DFT results

Compound & Symmetry & System & Method & V/N [Å3/atom] & lab value \\
\hline
Li₄Sr₃SnGeN₆ & Cm, No. 8 & - & optB88-vdW & 14.2 & - \\
ZrTaAg & P4/nmm, No. 129 & - & PBEsol & 18.6 & - \\
Nb10CoRh & C2/m & +3% biaxial strain in the (100) plane & PBEsol & 17.0 & - \\
TiPd3 & I4/mmm & - & EAM (force field) & 15.7 & TiPd3 (Pm-3m): volume 13.94 Å³/atom (diffraction) \\